Computed values

| Formula | Space group | Functional | Atomic volume [Å^3/atom] | observed |
|---|---|---|---|---|
| CeMoO₄Cl | C2/m | r2SCAN | 19 | CeMoO4Cl (Pc): volume = 15.71 Å³/atom (297 K, diffraction) |
| Cu₂BeSiTe₄ | Pc | r2SCAN | 25 | - |
| Nb2MoIn | P4/nmm | r2SCAN | 19 | - |
| potassium mercury carbide K₂Hg₃C₂₂ | Cmmm | r2SCAN | 14 | - |
| Pd₃In₇ intermetallic | Im-3m | r2SCAN | 21 | - |
| rubidium scandium zirconium oxide RbSc₁₉Zr₄O₄ | P-6m2 | r2SCAN | 21 | - |
| silver niobium selenide AgNb₂Se₄ | Cm | r2SCAN | 23 | - |
| barium protactinium oxide Ba₅Pa₄O₁₅ | P-3c1 | r2SCAN | 17 | - |